crystal & space group & case & method & result & experiment \\
\hline
B1 CsCl & - & - & PBEsol & average electronic part of the relative permittivity 2.501; long-wavelength index of refraction (isotropic average) 1.581; birefringence (n$_e$ − n$_o$) 0.000 & refractive index 1.534 (B1, at 589 nm, high-temperature form); CsCl (Pm-3m): electronic permittivity 2.67 \\
In$_2$SnSe$_4$ & R-3m, no. 166 & - & r2SCAN+rVV10 & mass density 6.062 g/cm³; mean nearest-neighbour (NN) spacing 2.785 Å; unit cell dimension a 4.034 Å; average distance from the In site to its 6 nearest neighbors 2.817 Å & - \\
CoIrRu$_4$ & P3m1, no. 156 & uniaxial [11-20] strain of -2.4% & PBEsol+SOC & theoretical bandgap 0.00 eV & - \\
Ag7In & Fmmm & - & OFR2 & cell volume per atom 17.3 A^3/atom & - \\
Ta3W2Co & Cmmm & - & EAM (force field) & bulk modulus B$_0$ 198 GPa & - \\
CdPb4S3Se2 & I4/mmm & - & PET-OMAD-S (machine-learned potential) & E$_f$ -0.51 eV per atom & - \\
AuBe5-type Ni$_5$U & - & biaxial ε$_∥$ = +4.5%, (111) plane & PET-OMat-S (machine-learned potential) & cell volume per atom 13.5 A^3/atom & - \\
GaOs$_6$Mn & P-6m2, no. 187 & lattice fixed to that of MnNi$_6$Ga & HISS & theoretical bandgap 0.00 eV & - \\
Mg$_5$FeZr$_6$ & Immm, no. 71 & - & r2SCAN & cell volume per atom 20.9 A^3/atom & - \\
PbRu2S6 & P-31m & at 6 GPa & HSE06 & cell volume per atom 17.5 A^3/atom & - \\
rock-salt CdTe & Fm-3m, no. 225 & biaxial ε$_∥$ = -1.5%, (111) plane & HSE06 & N(E) within ~0.2 eV of E$_F$ 0.306 states/eV per atom; avg. Fermi velocity v$_F$ 5.447 10⁵ m/s; E$_{strained}$ − E$_{unstrained}$ 2.854 meV/atom; mean biaxial stress (tension positive) -1.248 GPa & - \\
Hf$_3$SnPb$_2$O$_9$ & P4/mmm, no. 123 & - & PBEsol & harmonic average of the effective mass of holes over crystal directions 0.453 m₀ & - \\
MoPF$_6$ & R-3, no. 148 & - & HSE06 & largest local magnetic moment (spin contribution) 2.628 Bohr magnetons; median ħω of optical transitions 9.727 eV & - \\
Y$_5$P$_4$Sb & R-3m, no. 166 & - & PET-OMAD-S (machine-learned potential) & cell volume per atom 23.2 A^3/atom & - \\
Hg$_2$CdS$_2$Se & R3m, no. 160 & biaxial ε$_∥$ = -1.5%, (0001) plane & PBEsol & E$_{strained}$ − E$_{unstrained}$ 3.620 meV/atom; mean biaxial stress (tension positive) -1.399 GPa & - \\
La4Y3AlO12 & P-1 & +2.4% biaxial strain in the (100) plane & r2SCAN & longest Al–X distance (X = first-shell neighbor) 2.076 Å; strain perpendicular to the (100) plane -2.201 % & - \\